formula & theory & remark & unit cell dimension a [Å] & unit cell dimension c [Å] & expt. \\
\hline
4H-silver & DFT (r2SCAN) & doubtful: the k-mesh, or the interpolation on it, may be too coarse & 2.889 & 9.564 & a = 2.886, c = 10 Å (diffraction) \\
rhombohedral graphite (carbon) & r2SCAN+rVV10 & - & 2.455 & 9.973 & a = 2.46, c = 10.1 Å (graphite, rhombohedral (β)) \\